[HSE06+D4] Hg2ZnS2Se [P3m1], (11-20) surface, 8.3 Å film: calculated energy band gap = 1.78 eV
[RPBE+D3] ordered InP₀.₅Sb₀.₅ [P3m1]: calculated energy band gap = 0.00 eV
[DFT-PBEsol] rocksalt YN [Fm3̄m], (001) face, 7.3 Å film: calculated energy band gap = 0.22 eV [measured: bulk YN (Fm-3m): band gap 1.5 eV]
[DFT-PBEsol] chalcopyrite CuGaS₂, (110) face, 9.4 Å film: calculated energy band gap = 1.34 eV [measured: bulk CuGaS2 (I-42d): band gap 2.53 eV]
[HSE06@PBE] ZrSe2 [Pca21], (100) surface, 6.7 Å film: calculated energy band gap = 1.64 eV [measured: bulk ZrSe2 (1T, P-3m1): band gap 1.2 eV]
[DFT-PBE] CdCl2-type NiCl₂: calculated energy band gap = 1.03 eV [measured: band gap 4.7 eV]
[HSEsol] HgSO₄ [Pmn2₁], (100) face, 16.4 Å film: calculated energy band gap = 3.10 eV [measured: bulk HgSO4 (Pmn21): band gap 4.13 eV (298 K, UV-Vis-NIR transmittance)]
[HSE06@PBE] KAlMo₂O₈ [P3̄m1], (101̄0) face, 9.7 Å film: calculated energy band gap = 2.12 eV
[DFT-PBE] fluorite CdF₂ [Fm3̄m]: calculated energy band gap = 2.87 eV [measured: band gap 8.0 eV (cubic fluorite)]
[DFT-PBEsol] YAlO₃ [R32]: calculated energy band gap = 4.18 eV
[PBEsol+D3(BJ)] α-NaHg: calculated energy band gap = 0.00 eV
[DFT-PBE] Co₂PBr [P6̄m2], (112̄0) face, 9.8 Å film: calculated energy band gap = 0.00 eV